[HSE06 hybrid DFT] rhombohedral InGa₄PAs₄ [#160], under 2 GPa (remark: without LO-TO splitting): highest phonon wavenumber at q = 0 (without LO–TO splitting) = 376 cm⁻¹
[DFT (PBEsol)] triclinic MgZnSeS [#1] (remark: without LO-TO splitting): highest phonon wavenumber at q = 0 (without LO–TO splitting) = 349 cm⁻¹
[EAM (force field)] tetragonal AgTaW₂Mo₄ [#123] (remark: without LO-TO splitting): highest phonon wavenumber at q = 0 (without LO–TO splitting) = 257 cm⁻¹
[DFT (PBEsol)] rock-salt BaO [Fm-3m], at 4 GPa (remark: without LO-TO splitting): highest phonon wavenumber at q = 0 (without LO–TO splitting) = 107 cm⁻¹; vs lab value: BaO (Fm-3m) at ambient pressure: highest zone-centre phonon = 146 cm⁻¹ (infrared TO mode)
[DFT (PBEsol)] monoclinic NaLiHg₂I₆ [#8] (remark: without LO-TO splitting): highest phonon wavenumber at q = 0 (without LO–TO splitting) = 216 cm⁻¹
[DFT (PBEsol)] monoclinic MoP₂ [#12], biaxially strained by -1.5% in the (001) plane (remark: without LO-TO splitting): highest phonon wavenumber at q = 0 (without LO–TO splitting) = 501 cm⁻¹
[BEEF-vdW] tetragonal AuAg₂In [#119] (remark: without LO-TO splitting): highest phonon wavenumber at q = 0 (without LO–TO splitting) = 132 cm⁻¹
[PET-OMat-S (machine-learned potential)] hexagonal Y₃PdNiCuAl₃ [#174] (remark: without LO-TO splitting): highest phonon wavenumber at q = 0 (without LO–TO splitting) = 265 cm⁻¹
[r2SCAN meta-GGA] PtAlGe [F-43m] (remark: without LO-TO splitting): highest phonon wavenumber at q = 0 (without LO–TO splitting) = 255 cm⁻¹
[MACE-MPA-0+D3(BJ) (machine-learned potential)] monoclinic SnHgZn₃S₃Te₂ [#8] (remark: without LO-TO splitting): highest phonon wavenumber at q = 0 (without LO–TO splitting) = 306 cm⁻¹
[r2SCAN meta-GGA] monoclinic HgCdS₂ [#8] (remark: without LO-TO splitting): highest phonon wavenumber at q = 0 (without LO–TO splitting) = 292 cm⁻¹
[MACE-MPA-0 (machine-learned potential)] triclinic MgZn₂In₂Se₆ [#1], biaxially strained by +1% in the (100) plane (remark: without LO-TO splitting): highest phonon wavenumber at q = 0 (without LO–TO splitting) = 276 cm⁻¹